Calculated properties

* Os4RhIr4 [I4/mmm]: GGA-PBE formation energy 0.02 eV per atom
* Cs10Cu9Br6Cl14 [No. 35]: r²SCAN formation energy -1.40 eV per atom
* tetragonal BaMoO4: HSE06 calculated least direct gap 5.59 eV; vs experimental value: optical gap 4.5 eV (scheelite, powder, ball-milled 5 h at 500 rpm, crystallite size 24 nm, UV-Vis absorption)
* CsCd2Se3 [No. 5]: r2SCAN+rVV10 formation energy -0.86 eV per atom
* ordered LaAs0.25P0.75 [No. 166]: r2SCANh formation energy -1.89 eV per atom
* RbMn2TcN4 [No. 121]: r2SCAN+rVV10 density 5.22 g/cm³, energy above competing phases 241 meV/atom, cohesive energy 4.46 eV/atom, states at Fermi level 0.02 per eV per atom
* YBiTe3 [No. 166]: r²SCAN magnetic moment 0.00 μB per atom
* Mn3WO6 [R3]: r²SCAN volume 11.3 Å³ per atom; vs experimental value: Mn3WO6 (R-3): volume 11.96 Å³/atom (diffraction)
* TiRh2Be [No. 225]: r²SCAN formation energy -0.87 eV per atom
* BaSrCa2Te4 [No. 129]: r²SCAN calculated band gap 1.67 eV
* NbPN3 [C2/c]: r²SCAN volume 10.5 Å³ per atom
* Li2Y3Al9 [No. 71]: GGA-PBE magnetic moment 0.00 μB per atom
* YCoC2H [No. 38]: r²SCAN volume 9.9 Å³ per atom
* Zr3Zn [Pm-3m]: r²SCAN volume 20.5 Å³ per atom
* KTaO3 [No. 148]: r²SCAN formation energy -2.88 eV per atom; vs experimental value: KTaO3 (perovskite, Pm-3m): formation enthalpy -1408 kJ/mol (powder, calorimetry)
* BeCO3 [P3121]: PBE0 formation energy -1.97 eV per atom; vs experimental value: BeCO3 (phase not stated): formation enthalpy -245 kcal/mol (298.15 K)
* Ce2Co3Ga [No. 166]: GGA-PBE volume 15.9 Å³ per atom
* TlCu3Se2 [No. 12]: r²SCAN magnetic moment 0.00 μB per atom
* NaVMoO6 [Cm]: r²SCAN calculated least direct gap 3.15 eV
* La2Mg2Co15 [No. 166]: the learned potential PET-OMATPES, at its own relaxed structure and not DFT's volume in a learned potential, at its own relaxed structure 13.84 Å³ per atom, formation energy in a learned potential, at its own relaxed structures 0.032 eV per atom, energy above rivals in a learned potential, at its own relaxed structures 87 meV per atom
* Tl2Te3 [No. 15]: r²SCAN electronic permittivity by r2SCAN 17.78
* Ra2AcNbO6 [No. 4]: HSE06 calculated least direct gap 5.04 eV, density 8.25 g/cm³, energy above competing phases 76 meV/atom
* zircon-type TbCrO4: r²SCAN strongest hopping in the frontier d bands 0.085 eV, spread of the frontier d orbitals' levels 0.04 eV, width W of the frontier d bands 1.05 eV, dimensions in which the strong hoppings join the ions 3
* RbBiFe2O5 [No. 36]: r2SCAN+rVV10 magnetic moment 0.00 μB per atom